Q: What does DFT (PBEsol) give for Ti₃N₂P₂ (P2₁/m) (remark: without LO-TO splitting)?
A: The highest-frequency Γ mode without LO–TO splitting is 763 cm-1.

Task: estimate the DFT-LDA result for SnCdSSe (Pm) (remark: without LO-TO splitting).
Answer: highest-frequency Γ mode without LO–TO splitting 216 cm-1

Task: estimate the CHGNet 0.3.0 (machine-learned potential) result for WTiLiO₅ (Amm2) (remark: without LO-TO splitting).
Answer: highest-frequency Γ mode without LO–TO splitting 680 cm-1

Task: estimate the SevenNet-l3i5 (machine-learned potential) result for Ga₄N₃Sb (Amm2) (remark: without LO-TO splitting).
Answer: highest-frequency Γ mode without LO–TO splitting 436 cm-1

Task: estimate the DFT (PBE) result for wurtzite AlN (P63mc) (-0.5% biaxial strain in the (10-10) plane) (remark: without LO-TO splitting).
Answer: highest-frequency Γ mode without LO–TO splitting 714 cm-1
In the lab, AlN (F-43m) shows a highest zone-centre phonon of 646 cm⁻¹ (film, infrared spectroscopic ellipsometry).

Task: estimate the SevenNet-l3i5 (machine-learned potential) result for ordered InGa₀.₅Al₀.₅O₃ (P6̄m2) (at a pressure of 4 GPa) (remark: without LO-TO splitting).
Answer: highest-frequency Γ mode without LO–TO splitting 696 cm-1

Task: estimate the PET-MAD-S 1.6 (machine-learned potential) result for Sn₂GePb (P4̄m2) (remark: without LO-TO splitting).
Answer: highest-frequency Γ mode without LO–TO splitting 210 cm-1

Q: What does DFT (PBE) give for ordered BaZr₀.₅Ti₀.₅O₃ (Amm2) ((100)-plane biaxial strain: -2%) (remark: without LO-TO splitting)?
A: The highest-frequency Γ mode without LO–TO splitting is 657 cm-1.

Task: estimate the DFT (PBE) result for TiSnPb₂O₆ (P4mm) (remark: without LO-TO splitting).
Answer: highest-frequency Γ mode without LO–TO splitting 723 cm-1

Q: What does r2SCAN meta-GGA give for LiBF4 (Cmcm) (remark: without LO-TO splitting)?
A: The highest-frequency Γ mode without LO–TO splitting is 1112 cm-1.

Task: estimate the SevenNet-0 (machine-learned potential) result for FePbCO₂ (P4/mmm) (remark: without LO-TO splitting).
Answer: highest-frequency Γ mode without LO–TO splitting 473 cm-1

Q: What does DFT (PBEsol) give for fluorite-type cobalt disilicide ((110)-plane biaxial strain: -1.5%) (remark: without LO-TO splitting)?
A: The highest-frequency Γ mode without LO–TO splitting is 366 cm-1.